Simulation summary

orthorhombic CsI3 (Pnma, no. 62), (001) face, 15.7 Å slab
functional: DFT-PBE
mean nearest-neighbour (NN) spacing: 3.196 Å
distance between the top and bottom atomic planes of the slab: 15.53 Å
minimum distance between any two atoms: 2.860 Å

YGaAl2N4 (C2/m), (010) surface, 7.7 Å film
functional: DFT-HSE06
calculated direct band gap: 0.781 eV

CuIrO3 (R-3c)
functional: DFT-r2SCAN
remark: doubtful: it includes the strain energy of another functional's geometry
formation energy per atom: -0.68 eV atom⁻¹

α′-Ag3In
functional: PW91
remark: doubtful: it includes the strain energy of another functional's geometry
formation energy per atom: -0.03 eV atom⁻¹

trigonal TaNbC (P3m1, no. 156), (11-20) face, 7.8 Å slab
functional: DFT-PBE
work function Φ: 3.49 eV

monoclinic Ta2W2Mo3 (C2/m, no. 12)
functional: EAM (force field)
volume: 16.3 A^3/atom

fluorite-type NiSi2, (111) face, 12.4 Å slab
functional: DFT-PBE
remark: doubtful: it includes the strain energy of another functional's geometry
surface energy γ: 0.97 J/m^2

diamond cubic Si (Fd-3m, no. 227)
functional: DFT-HSE06
calculated band gap: 1.16 eV
experiment: band gap 1.12 eV (diamond cubic, 300 K, absorptance spectroscopy with Tauc analysis)

hexagonal In (P6_3/mmc, no. 194), (10-10) face, 5.7 Å slab
functional: optB88-vdW
remark: doubtful: it includes the strain energy of another functional's geometry
surface energy γ: 0.41 J/m^2
experiment: In (I4/mmm): mean surface energy 0.63 J/m² (generally measured just below melting point)

orthorhombic ordered W0.75Mo0.25Si2 (Cmmm, no. 65), (010) face, 11.8 Å slab
functional: DFT-PBE
mean nearest-neighbour (NN) spacing: 2.570 Å
distance between the top and bottom atomic planes of the slab: 10.35 Å
minimum distance between any two atoms: 2.524 Å

monoclinic InSe (C2/m), sheet, 3 layers
functional: HSE06@PBE
IP: 5.84 eV

MoAl5 (P6322)
functional: PET-OMat-S (machine-learned potential)
volume: 15.4 A^3/atom
experiment: volume 15.43 Å³/atom (diffraction)

wurtzite ZnO (P63mc), neutral O vacancy, 36-atom cell, Zn-rich
functional: PBE+D3
defect formation energy: 1.12 eV

Sr4SSe3 (R-3m), P substituting for S, 1 in 4
functional: DFT-PBEsol
calculated largest eigenvalue gap in the neighborhood of the Fermi level: 1.551 eV
calculated energy gap between occupied and unoccupied states: 0.000 eV

Pt3S2Se4 (P3m1), neutral S vacancy (site 2 of 2), 36-atom cell
functional: PBE+D3(BJ)
average DOS within approximately ±0.4 eV of the Fermi level: 0.265 states/eV per atom

tetragonal WSi2, neutral vacant Si site, -0.5% biaxial strain in the (001) plane, 27-atom supercell
functional: DFT-PBEsol
average outward breathing displacement of the defect's nearest neighbours: -0.017 Å
maximum atomic displacement in the host lattice: 0.133 Å